{"compound": "vacancy-ordered double perovskite Cs2PtCl6", "system": "+1% uniaxial strain along [111], other dimensions held", "measured": "unstrained Cs2PtCl6 (Fm-3m): optical gap 2.16 eV (powder)", "method": "HSE06@PBE", "calculated smallest direct gap [eV]": 3.426}
{"compound": "In4AlGaAs2Sb4", "space_group": "Cm, #8", "method": "r2SCAN meta-GGA", "remark": "doubtful: the gap is so narrow that the bands may be crossed or inverted", "calculated smallest direct gap [eV]": 0.102}
{"compound": "AlBN2", "space_group": "P-6m2, #187", "method": "rSCAN", "calculated smallest direct gap [eV]": 3.482}
{"compound": "ordered CaHf0.5Zr0.5S3", "space_group": "R3, #146", "system": "at 8 GPa", "method": "B3LYP", "calculated smallest direct gap [eV]": 2.741}
{"compound": "TaNbSe5", "space_group": "Pmn21, #31", "method": "PBE0@PBE", "calculated smallest direct gap [eV]": 2.219}
{"compound": "W2SeTe3", "system": "sheet, +3% uniaxial strain in its plane, at right angles to a shortest lattice vector, other dimensions held", "method": "HSE06@PBE", "calculated smallest direct gap [eV]": 1.507}
{"compound": "ordered CuGa0.5Al0.5Se2", "space_group": "I-4, #82", "method": "DFT-LDA", "calculated smallest direct gap [eV]": 0.226}
{"compound": "GeSi9", "space_group": "Cm", "method": "HSE06@PBE", "calculated smallest direct gap [eV]": 1.515}
{"compound": "In6WO12", "space_group": "R-3", "method": "HSE06 hybrid DFT", "calculated smallest direct gap [eV]": 3.754}
{"compound": "ordered CsBaCl1.5Br1.5", "space_group": "Pmm2, #25", "method": "GGA-PBEsol", "calculated smallest direct gap [eV]": 4.205}
{"compound": "Mg5ZnO6", "space_group": "C2/m, #12", "method": "PBE0", "calculated smallest direct gap [eV]": 6.193}
{"compound": "LaY2ScO6", "space_group": "R3", "system": "+2% uniaxial strain along [11-20]", "method": "AM05", "calculated smallest direct gap [eV]": 4.313}